First-principles data

1. Ta2Fe3Mn (R-3m): HSE06 volume 14 Å³ per atom
2. HfRh$_2$Ni (P4/mmm): MACE-MPA-0 (machine-learned potential) volume 15 Å³ per atom
3. hcp Ag (P63/mmc): PET-OMAD-S (machine-learned potential) volume 17 Å³ per atom; vs observed: volume = 17.81 Å³/atom (diffraction)
4. Pb2Sn2SSe3 (Pmm2), +1.5% uniaxial strain along [010]: r2SCAN volume 28 Å³ per atom
5. CsCuSe (Cmcm), -2.4% uniaxial strain along [100]: optPBE-vdW volume 37 Å³ per atom
6. ordered Hg$_{0.5}$Zn$_{0.5}$S (Pna2$_1$), -1% biaxial strain in the (001) plane: Stillinger-Weber (force field) volume 22 Å³ per atom
7. In$_5$As$_3$SO$_2$ (Pmm2), +1.6% uniaxial strain along [100]: PBEsol volume 26 Å³ per atom
8. Ge4AsP3 (I4mm), at 9 GPa: HSEsol volume 16 Å³ per atom